Simulation summary

Formula, Space group, System, expt., Theory, Remark, Result
La17Sc15O48, P-1, -, -, HSE06 hybrid DFT, -, calculated E_g (with SOC) 5.74 eV
rhombohedral ordered Zr₀.₇₅Ti₀.₂₅SnO₃, "R3m, rhombohedral", -, -, HSE06 hybrid DFT, -, calculated E_g (with SOC) 3.47 eV; mass density 5.82 g/cm³; decomposition energy (negative if stable) 152 meV atom⁻¹
Sb2Te3, C2/m, "temperature: 600, carriers: electrons, doping: 19", "Sb2Te3 (rhombohedral, R-3m): band gap = 0.3 eV", r2SCAN meta-GGA, -, calculated E_g (with SOC) 0.25 eV
tetragonal MnO₁₅Pb₅Ti₄, "P4, tetragonal", -, -, HSE06 hybrid DFT, -, calculated E_g (with SOC) 1.30 eV
Li5Sc4WIr4CuSn5, I-4, -, -, r2SCANh, -, calculated E_g (with SOC) 1.24 eV; mass density 9.32 g/cm³; decomposition energy (negative if stable) -18 meV atom⁻¹
tetragonal BaMoO₃, "P4/mmm, tetragonal", -, -, r2SCAN+U, -, calculated E_g (with SOC) 0.88 eV
orthorhombic AlBLiMgNaTe₅, "C222₁, orthorhombic", -, -, B3LYP, -, calculated E_g (with SOC) 3.06 eV; decomposition energy (negative if stable) 105 meV atom⁻¹
monoclinic ordered MgIn₂GeAs₀.₅P₃.₅, "Cm, monoclinic", -, -, HSE06 hybrid DFT, -, calculated E_g (with SOC) 1.87 eV; mass density 4.06 g/cm³; decomposition energy (negative if stable) 13 meV atom⁻¹
orthorhombic HgS, "Pnma, orthorhombic", "temperature: 600, carriers: electrons, doping: 19", HgS (P3121): band gap = 2.0 eV (red form), r2SCAN's bands with HSE06's correction to the gap (with spin-orbit coupling), -, calculated E_g (with SOC) 2.59 eV
monoclinic Cu₃GeNa₆O₁₂Ti₂, "C2/m, monoclinic", -, -, r2SCANh, -, calculated E_g (with SOC) 2.53 eV; mass density 4.58 g/cm³; decomposition energy (negative if stable) 50 meV atom⁻¹
triclinic ordered Hg₀.₂Zn₀.₈SiAs₂, "P1, triclinic", -, -, r2SCANh, -, calculated E_g (with SOC) 1.79 eV; mass density 5.14 g/cm³; decomposition energy (negative if stable) 10 meV atom⁻¹
rhombohedral Co₄Ge₃Sb₆Te₃, "R-3, rhombohedral", "temperature: 300, carriers: electrons, doping: 19", -, r2SCAN's bands with HSE06's correction to the gap (with spin-orbit coupling), -, calculated E_g (with SOC) 0.94 eV
tetragonal As₄CuGaGeSi, "I-4, tetragonal", -, -, HSE06 hybrid DFT, -, calculated E_g (with SOC) 0.98 eV; decomposition energy (negative if stable) -3 meV atom⁻¹
Cu4Mg2HfTiO8, C2/c, -, -, r2SCAN meta-GGA, -, calculated E_g (with SOC) 1.71 eV
orthorhombic NbNdO₆Ti, "Pna2₁, orthorhombic", -, -, r2SCANh, 4f levels left out, calculated E_g (with SOC) 4.35 eV
hexagonal Au₄Ga₃O₈Rh, "P6₃/mmc, hexagonal", -, -, HSE06 hybrid DFT, -, calculated E_g (with SOC) 1.04 eV
triclinic Li₅Nb₅O₁₈W, "P1, triclinic", -, -, HSE06 hybrid DFT, -, calculated E_g (with SOC) 5.38 eV; mass density 4.68 g/cm³; decomposition energy (negative if stable) 44 meV atom⁻¹
monoclinic BiKO₆SrTe, "P2₁, monoclinic", "temperature: 300, bands: hse06, carriers: holes, doping: 19", -, derived from HSE06 and from r2SCAN's bands fitted to HSE06's (with spin-orbit coupling), -, calculated E_g (with SOC) 2.59 eV
orthorhombic Ga₅InN₆, "Pmc2₁, orthorhombic", "temperature: 300, bands: hse06, carriers: holes, doping: 19", -, derived from HSE06 and from r2SCAN's bands fitted to HSE06's (with spin-orbit coupling), -, calculated E_g (with SOC) 2.61 eV
stibiotantalite (O₄SbTa), -, -, "band gap = 3.7 eV (powder, diffuse reflectance)", HSE06 hybrid DFT, -, calculated E_g (with SOC) 4.15 eV; decomposition energy (negative if stable) -25 meV atom⁻¹
cubic ordered Mg₀.₁₂₅Zn₀.₈₇₅Se, "F-43m, cubic", -, -, HSE06 hybrid DFT, -, calculated E_g (with SOC) 2.35 eV
rhombohedral MoO₃, "R3, rhombohedral", "temperature: 900, carriers: electrons, doping: 19", "MoO3 (α): band gap = 3.0 eV (approximate, reported values vary from 2.7 to 3.2 eV)", r2SCAN's bands with HSE06's correction to the gap (with spin-orbit coupling), -, calculated E_g (with SOC) 3.36 eV
rhombohedral AuCu₃Fe₄O₈, "R-3m, rhombohedral", -, -, r2SCAN+U, -, calculated E_g (with SOC) 0.82 eV
Cu4B4TeSe7, P2, -, -, HSE06 hybrid DFT, -, calculated E_g (with SOC) 2.17 eV; mass density 5.79 g/cm³; decomposition energy (negative if stable) 37 meV atom⁻¹
GaSiO2N, C2/m, "temperature: 300, bands: hse06, carriers: electrons, doping: 19", -, derived from HSE06 and from r2SCAN's bands fitted to HSE06's (with spin-orbit coupling), -, calculated E_g (with SOC) 5.07 eV
monoclinic CaGe₅P₆SSe₁₇, "Pc, monoclinic", -, -, HSE06 hybrid DFT, -, calculated E_g (with SOC) 2.29 eV
triclinic ordered Mg₁.₅Cd₀.₅Zn₂Si₃As₆S, "P1, triclinic", -, -, r2SCANh, -, calculated E_g (with SOC) 2.32 eV; decomposition energy (negative if stable) 42 meV atom⁻¹
Ba12Hf6Zr5TiO36, C2/m, -, -, HSE06 hybrid DFT, -, calculated E_g (with SOC) 4.38 eV
monoclinic Pb₄S₇, "C2, monoclinic", "temperature: 300, bands: hse06, carriers: holes, doping: 19", -, derived from HSE06 and from r2SCAN's bands fitted to HSE06's (with spin-orbit coupling), -, calculated E_g (with SOC) 1.23 eV
trigonal AlGa₁₂InN₁₄, "P3, trigonal", -, -, derived from HSE06 and from r2SCAN's bands fitted to HSE06's (with spin-orbit coupling), -, calculated E_g (with SOC) 3.08 eV